Calculated properties

CuGaCr4Se8 (F-43m) / PBEsol+DMFT at 600 K with a fixed double counting / magnetic-ion share of the DMFT DOS at the gap edge where that share is smaller (0 if gapless or if a wide band sets the gap): 30 %
Au2GaAlS4 (I-4) / HSE / theoretical direct gap E$_g$^dir: 1.47 eV / density ρ: 6.09 g/cm^3 / decomposition energy (negative if stable): 115 meV atom⁻¹
Li2BaSiS4 (I-42m), (100) surface / r²SCAN / surface formation energy: 0.50 J/m²
ScSr$_2$F$_7$ (P2$_1$/c, No. 14) / HSE / theoretical bandgap: 9.02 eV
Ni3Si (Pm-3m) / the RPA on formation and cohesion (on r²SCAN's orbitals) / E$_f$ (RPA): -0.38 eV per atom / RPA cohesive energy: 4.69 eV per atom; vs experiment: formation enthalpy -35.5 kcal/mol (298 K)
ZrTa2C3 (P-3m1), (01-12) surface / r²SCAN / surface formation energy: 1.73 J/m²
HgSO$_4$ (F$\bar{4}$3m, No. 216) / r²SCAN / density ρ: 3.29 g/cm^3 / decomposition energy (negative if stable): 214 meV atom⁻¹ / E$_{coh}$ per atom: 3.38 eV per atom; vs experiment: HgSO4 (Pmn21): density 6.47 g/cm³
Ni$_3$B (Pnma, No. 62), (031) slab, treated as non-magnetic / r²SCAN / work function φ: 5.12 eV
FeNdCa$_2$O$_6$ (Pc, No. 7), (001) slab / r²SCAN (remark: may be polar) / surface formation energy: 1.21 J/m²
Ba2CaMgAl2F14 (C2/c) / r²SCAN / ε$_∞$ (r2SCAN): 2.19
antifluorite Na$_2$O / G0W0@r²SCAN, before the exciton / theoretical E$_g$ (G0W0, no excitonic correction): 4.61 eV
Ta$_2$Ca$_2$O$_6$F (Fd$\bar{3}$m, No. 227) / r²SCAN / V/N: 12.5 Å3/atom; vs experiment: volume 12.86 Å³/atom (diffraction)
Mo$_2$GaAgO$_8$ (C2/c, No. 15) / HSE / theoretical direct gap E$_g$^dir: 2.60 eV / theoretical fundamental gap including spin–orbit effects: 2.44 eV
CsHPO$_3$F (P$\bar{1}$, No. 2) / diffusion Monte Carlo on cohesion (with LDA's fixed nodes, against r²SCAN) / DMC correction to the cohesive energy: -0.01 eV per atom
ZnHgMg$_2$S$_4$ (I$\bar{4}$2m, No. 121), (102) slab / r²SCAN / surface formation energy: 0.53 J/m²
Li$_2$GeO$_3$ (Cmc2$_1$, No. 36) / r²SCAN / V/N: 10.6 Å3/atom; vs experiment: volume 10.66 Å³/atom (diffraction)
VMg$_4$O$_5$ (C2/m, No. 12) / HSE / elastic modulus E at the HSE06 level: 307 GPa / G$_{HSE06}$: 128 GPa / bulk modulus calculated with the HSE06 hybrid functional: 171 GPa / longitudinal acoustic impedance ρv_L: 37.06 MRayl
Mo$_2$LiO$_4$ (Imma, No. 74) / r²SCAN+U / density ρ: 5.24 g/cm^3 / decomposition energy (negative if stable): 33 meV atom⁻¹
Ta4ZnB (P4/mcc) / r²SCAN / bulk modulus B$_0$: 215 GPa
YZrN2 (R-3m) / r²SCAN / net magnetization: 0.00 μB per atom
Ir$_3$Ba$_4$O$_{10}$ (Cmce, No. 64) / r²SCAN / bulk modulus B$_0$: 108 GPa
Al$_2$BaSiS$_6$ (P1, No. 1) / G0W0@r²SCAN, before the exciton / theoretical E$_g$ (G0W0, no excitonic correction): 4.67 eV
Fe$_2$Ba$_3$O$_6$ (Cmce, No. 64), double counting: fixed, bands: pbesol, kelvin: 600 / PBEsol+DMFT at 600 K with a fixed double counting / magnetic-ion share of the DMFT DOS at the gap edge where that share is smaller (0 if gapless or if a wide band sets the gap): 31 %
W$_3$Ti (Fm$\bar{3}$m, No. 225) / r²SCAN / E$_{form}$: -0.04 eV per atom